DFT results

We ran r²SCAN on Br substituting for Se (4-fold site) in BaScCuSe3 (Cmcm) (1 in 18) and found that its substitution energy is 0.81 eV.
We ran r²SCAN on the neutral v_P defect in cubic InP (F4̄3m, no. 216) (32-atom supercell) (remark: doubtful) and found that its total magnetization of the cell is 0.333 μ_B and its largest atomic spin magnetic moment is 0.015 μ_B.
We ran DFT-LDA on the neutral v_Ni defect in filled β-Mn-type Mo₃Ni₂N (24-atom supercell, referenced to the pure elements) (remark: doubtful: it includes the strain energy of another functional's geometry) and found that its energy of formation is 2.86 eV.
When CaGe3 (I4/mmm) is calculated with HSE, the computed band gap E_g is 0.00 eV. Experiment gives it a band gap of 0 eV (a metal, no gap).
When La₂AlSi (Pmc2₁, no. 26) is calculated with HSE (remark: doubtful: it includes the strain energy of another functional's geometry), the formation energy is -0.69 eV/atom.
When Bi substituting for Al (site 3 of 3) in WAl5 (P6322) (1 in 30) is calculated with r²SCAN, the a-axis length is 4.916 Å, the c-axis length is 8.876 Å, the mean dopant-site bond length (CN = 12) is 2.890 Å and the volume change per atom is 2.478 %.
We ran GGA-PBEsol on the (001) surface of FeSeS (P213) (13.8 Å film) and found that its ionization energy is 4.94 eV.
We ran GGA-PBEsol on a (110)-oriented surface of TiW (Cmme, no. 67) (6.4 Å thick film) and found that its density of states N(E) averaged over approximately E_F ± 0.2 eV is 1.550 states/eV per atom.